With MACE-MPA-0+D3(BJ) (machine-learned potential), we obtain for PtHfS$_{2}$Se$_{2}$ (P2/m, no. 10) (remark: without LO-TO splitting) a highest zone-center phonon of 300 cm⁻¹.

Calculations on KNaSe (F-43m) (on the lattice of RbNaSe) with SCAN (remark: without LO-TO splitting) yield a highest zone-center phonon of 142 cm⁻¹.

With PET-MAD-S 1.6 (machine-learned potential), we obtain for AlB2-type yttrium diboride (P6/mmm, no. 191) (remark: without LO-TO splitting) a highest zone-center phonon of 584 cm⁻¹.

Calculations on Zn$_{2}$CdMg$_{3}$Se$_{6}$ (P3m1, no. 156) (on the lattice of Mg3CdZn2S6) with DFT (PBEsol) (remark: without LO-TO splitting) yield a highest zone-center phonon of 388 cm⁻¹.

Calculations on Ta3SbO10 (Pm) with PET-OMAD-S+D3(BJ) (machine-learned potential) (remark: without LO-TO splitting) yield a highest zone-center phonon of 902 cm⁻¹.

With SevenNet-l3i5 (machine-learned potential), we obtain for HfIn$_{2}$ZnO$_{6}$ (P-6m2, no. 187) (remark: without LO-TO splitting) a highest zone-center phonon of 684 cm⁻¹.

With DFT (PBE), we obtain for FeNi (Pm-3m, no. 221) (at 7.5 GPa) (remark: without LO-TO splitting) a highest zone-center phonon of 227 cm⁻¹.

Calculations on Li$_{2}$KPS$_{4}$ (I-42m, no. 121) with MACE-MPA-0 (machine-learned potential) (remark: without LO-TO splitting) yield a highest zone-center phonon of 499 cm⁻¹.

Calculations on monoclinic InSe (C2/m) with rev-vdW-DF2 (remark: without LO-TO splitting) yield a highest zone-center phonon of 206 cm⁻¹. In experiments on InSe (gamma (layered), R3m), the highest zone-centre phonon is 227 cm⁻¹ (Raman).

With PBE+D3(BJ), we obtain for Al$_{2}$AsN (P4/mmm, no. 123) (-1.5% uniaxial strain along [100]) (remark: without LO-TO splitting) a highest zone-center phonon of 484 cm⁻¹.

Calculations on CsPbCl$_{3}$ (cesium lead trichloride) (Pm-3m, no. 221) (on the lattice of CsPbBr3) with PET-OMAD-S (machine-learned potential) (remark: without LO-TO splitting) yield a highest zone-center phonon of 68 cm⁻¹.

With DFT (PBEsol), we obtain for SiO$_{2}$ (silicon dioxide) (P4$_{1}$2$_{1}$2, no. 92) (at 4 GPa) (remark: without LO-TO splitting) a highest zone-center phonon of 1139 cm⁻¹. Measurements on SiO2 (P41212) at ambient pressure find a highest zone-centre phonon of 1196 cm⁻¹ (powder, infrared spectroscopy).

With GFN1-xTB (tight binding), we obtain for 2H-tungsten diselenide (P6$_{3}$/mmc, no. 194) (-1.6% uniaxial strain along [1-100]) (remark: without LO-TO splitting) a highest zone-center phonon of 313 cm⁻¹. When unstrained WSe2 (P63/mmc) is measured, the highest zone-centre phonon is 310 cm⁻¹ (resonant Raman scattering).

Calculations on Cs3PtF5 (P4/mbm) with MACE-MPA-0 (machine-learned potential) (remark: without LO-TO splitting) yield a highest zone-center phonon of 518 cm⁻¹.

Calculations on TiAl (titanium aluminide) (P-6m2, no. 187) (-2% biaxial strain in the (0001) plane) with DFT (PBEsol) (remark: without LO-TO splitting) yield a highest zone-center phonon of 344 cm⁻¹.

With DFT (PBEsol), we obtain for tetragonal PbTiO3 (P4mm) (+0.8% uniaxial strain along [110]) (remark: without LO-TO splitting) a highest zone-center phonon of 639 cm⁻¹. Experimentally, unstrained PbTiO3 (tetragonal perovskite, P4mm) has a highest zone-centre phonon of 626.8 cm⁻¹ (ceramic, 300 K, unpolarised Raman).

With PET-OMat-S (machine-learned potential), we obtain for LaYO3 (P3m1) (at 7.5 GPa) (remark: without LO-TO splitting) a highest zone-center phonon of 501 cm⁻¹.

With PBE+D3(BJ), we obtain for TiHfCl$_{8}$ (P2, no. 3) (+3% uniaxial strain along [001], other dimensions held) (remark: without LO-TO splitting) a highest zone-center phonon of 440 cm⁻¹.

With SevenNet-l3i5 (machine-learned potential), we obtain for BiPb2TaO6 (Fm-3m) (remark: without LO-TO splitting) a highest zone-center phonon of 785 cm⁻¹.

Calculations on rock-salt tin antimonide (Fm-3m, no. 225) (+2.4% biaxial strain in the (001) plane) with r2SCAN+rVV10 (remark: without LO-TO splitting) yield a highest zone-center phonon of 105 cm⁻¹.

With MACE-MPA-0 (machine-learned potential), we obtain for NaTiNb2O6 (P4/mmm) (remark: without LO-TO splitting) a highest zone-center phonon of 676 cm⁻¹.

Calculations on SiGe$_{2}$N$_{4}$ (I-42d, no. 122) (-1% biaxial strain in the (001) plane) with DFT (PBEsol) (remark: without LO-TO splitting) yield a highest zone-center phonon of 901 cm⁻¹.

With PET-OMAD-S (machine-learned potential), we obtain for ZnCd$_{5}$S$_{5}$Se (P3m1, no. 156) (remark: without LO-TO splitting) a highest zone-center phonon of 300 cm⁻¹.

Calculations on VSiC$_{2}$ (P6$_{3}$mc, no. 186) with PET-OMat-S (machine-learned potential) (remark: without LO-TO splitting) yield a highest zone-center phonon of 753 cm⁻¹.